lanthanum manganese platinum oxide La2MnPtO6 in R-3
functional: r²SCAN
calculated bandgap: 1.19 eV

Al6B19O30N5 in R3m
functional: HSE
calculated bandgap: 9.00 eV

sodium lithium zinc sulfide NaLiZnS2 in P3m1
functional: evGW0
calculated bandgap: 4.08 eV
expt.: NaLiZnS2 (alloy, P-3m1): band gap = 3.41 eV (UV-Vis transmission)

barium bismuth vanadium oxide Ba2BiVO6 in R-3
functional: HSE
calculated bandgap: 1.77 eV

CdZn(SeCN)4 in I-4
functional: HSE
calculated bandgap: 4.19 eV

CaSmCuNiO6 in R3
functional: r²SCAN
remark: 4f levels left out
calculated bandgap: 0.21 eV

K2HfAs2O6 in R-3m
functional: HSE
calculated bandgap: 4.76 eV

CsLiCl2 in P4/nmm
functional: HSE
calculated bandgap: 6.64 eV

lithium nickel iron oxide Li4Ni3FeO8 in P-1
functional: r2SCAN+U
calculated bandgap: 0.65 eV

barium uranium oxide BaUO4 in R-3m
functional: HSE
calculated bandgap: 3.37 eV

lithium barium germanide LiBa2Ge3 in P6/mmm
functional: r²SCAN
calculated bandgap: 0.00 eV

Sb2OSeS in C2/m
functional: DD-r2SCANH with spin-orbit coupling
calculated bandgap: 1.75 eV

As2Te2S in R-3m
functional: HSE
calculated bandgap: 1.02 eV

KNbSiO5 in P41
functional: HSE
calculated bandgap: 4.88 eV

Ga2Te11(NH2)2 in P1
functional: HSE06+D3
calculated bandgap: 1.16 eV

K2ReP2 in Ibam
functional: r2SCAN+rVV10
calculated bandgap: 0.00 eV

potassium silver antimonide K2AgSb in R3m
functional: HSE
calculated bandgap: 0.57 eV

lithium zinc aluminum arsenide LiZnAl3As4 in P63mc
functional: HSE06+D3
calculated bandgap: 2.10 eV

AgCrS2 in R3m
functional: r²SCAN
calculated bandgap: 1.44 eV

LiFe3PdP12 in R-3
functional: r²SCAN
calculated bandgap: 0.00 eV

intermetallic NbCu4Cd in F-43m
functional: r²SCAN
calculated bandgap: 0.00 eV

Ti2Ga6SiC in R-3m
functional: GGA-PBEsol
calculated bandgap: 0.00 eV

ZnHfF6 in P42/m
functional: r²SCAN
calculated bandgap: 6.99 eV

chalcopyrite ZnSiAs2
functional: HSE
calculated bandgap: 1.78 eV
expt.: band gap = 1.7 eV

BaNH in Pnma
functional: r2SCAN+rVV10
calculated bandgap: 1.82 eV

intermetallic YSn in Pnma
functional: r²SCAN
calculated bandgap: 0.00 eV

PbIn2S4 in Fd-3m
functional: HSE
calculated bandgap: 1.21 eV

cesium chloride Cs3Cl2 in R-3m
functional: rev-vdW-DF2
calculated bandgap: 0.00 eV

ScOI in Pmmn
functional: HSE
calculated bandgap: 3.13 eV

CsTaB2O6 in Cm, start: r²SCAN
functional: GW (G0W0@r2SCAN)
calculated bandgap: 5.69 eV

bismuth tin telluride Bi2Sn2Te5 in P-3m1
functional: r²SCAN
calculated bandgap: 0.71 eV

OsB in I41md
functional: r²SCAN
calculated bandgap: 0.00 eV